According to evGW@r²SCAN, monoclinic CdScAlSe₂Te₂ (space group No. 5) has a theoretical minimum direct band gap of 3.178 eV. According to WC, monoclinic Ag₂CdSiSSe₃ (space group No. 8) has a directionally averaged hole effective mass (harmonic mean) of 0.661 m₀. According to SOGGA, hexagonal CsGdTe₂ (cesium gadolinium telluride) (space group No. 194) has a magnetic moment per atom of 1.75 μB/atom. According to PET-OMat-S (machine-learned potential), HgCuBrI (space group P3m1) has an enthalpy of formation of -0.23 eV atom⁻¹. At the r²SCAN level, monoclinic In₂Zr₂Se₃S₃ (space group No. 6) shows a D(E) averaged from about 0.2 eV below to about 0.2 eV above EF of 0.506 states/eV per atom. At the r²SCAN level, tetragonal intermetallic Li₈Pb (space group No. 139) (remark: without LO-TO splitting) shows a top zone-centre optical mode of 326 1/cm. At the PBEsol level, rhombohedral Mg₃Hg₂STe₄ (space group No. 160) (uniaxially strained by +1% along [1-100]) shows a volume per atom of 31.7 Å^3/atom. According to PBEsol+DMFT, tetragonal MnFeGe₂ (manganese iron germanide) (space group No. 123) has a largest long-lived d-shell local moment in the paramagnetic state of 0.736 μB, an instantaneous d-shell moment (maximum over sites) of 2.053 μB and a m*/m_band of 1.677. According to PBEsol+DMFT, cubic dicobalt phosphide (space group No. 225) has a largest long-lived d-shell local moment in the paramagnetic state of 0.075 μB, an instantaneous d-shell moment (maximum over sites) of 1.349 μB and a m*/m_band of 1.363. According to PET-MAD-S 1.6 (machine-learned potential), monoclinic LiScTaCoCu₂Al₃ (space group No. 6) ((001)-plane biaxial strain: +1.6%) has a volume per atom of 15.3 Å^3/atom. At the PBEsol level, CsCl-type indium monotelluride (P = 3 GPa) shows a theoretical E_gap of 0.00 eV. In the lab, InTe (I4/mcm) at ambient pressure shows a band gap of 0.22 eV (polycrystal, optical absorption). According to r²SCAN, Ca3Mg2Li2P4 (space group P-3m1) has a density of 2.281 g cm⁻³, an average nearest-neighbor distance ⟨dNN⟩ of 2.646 Å, an a of 4.236 Å, a lattice parameter c of 14.36 Å and an avg. NN distance at the Li site (3 neighbors) of 2.446 Å. At the vdW-DF-C09 level, orthorhombic intermetallic PdSn₄ (space group No. 68) (uniaxially strained by +2% along [100]) shows a theoretical E_gap of 0.00 eV. According to optPBE-vdW, orthorhombic ScTeCl (space group No. 59) has a theoretical minimum direct band gap of 0.678 eV. According to HSE06, tetragonal CsRbWO₄ (cesium rubidium tungsten oxide) (space group No. 82) (at the lattice parameters of CsRbOsO₄) has a theoretical minimum direct band gap of 5.926 eV. According to r²SCAN, tetragonal Ga₂AsBi (space group No. 122) (P = 3 GPa) has an a of 5.921 Å, a lattice parameter c of 11.73 Å, a density of 6.841 g cm⁻³, an average nearest-neighbor distance ⟨dNN⟩ of 2.501 Å, a distance from gallium to the closest atom in its first coordination shell of 2.440 Å and a distance from gallium to the furthest atom in its first coordination sphere of 2.682 Å. At the r²SCAN level, tetragonal intermetallic CrPt₆Pb (space group No. 123) shows a theoretical E_gap of 0.00 eV. According to PBEsol+D3(BJ), tetragonal CsAgBr₂ (cesium silver bromide) (space group No. 129) has an enthalpy of formation of -1.40 eV atom⁻¹. At the sX-LDA level, Mg2Ga2S5 (space group P-3m1) (+2% biaxial strain in the (0001) plane, other dimensions held) shows a theoretical minimum direct band gap of 1.811 eV, an elastic strain energy of 6.664 meV atom⁻¹ and a mean in-plane stress σ∥ (positive = tensile) of 3.095 GPa. According to mBEEF, Cr3Ge (space group Pm-3n) (+1% uniaxial strain along [111], other dimensions held) has a D(E) averaged from about 0.2 eV below to about 0.2 eV above EF of 0.711 states/eV per atom, an elastic strain energy of 1.335 meV atom⁻¹ and a uniaxial stress σ (positive in tension) of 4.103 GPa. According to MACE-MPA-0 (machine-learned potential), tetragonal intermetallic Ni₂AuIn (space group No. 123) ((100)-plane biaxial strain: +1.5%) has a volume per atom of 15.1 Å^3/atom. At the PET-OMat-S (machine-learned potential) level, cubic intermetallic MoPt₁₂ (space group No. 204) (remark: without LO-TO splitting) shows a top zone-centre optical mode of 210 1/cm. According to r²SCAN, Na2MnF6 (space group P-31m) has a maximum atom-resolved spin moment of 2.512 μB. At the r²SCAN level, cubic intermetallic HfPdAgAl (space group No. 215) shows a theoretical E_gap of 0.00 eV.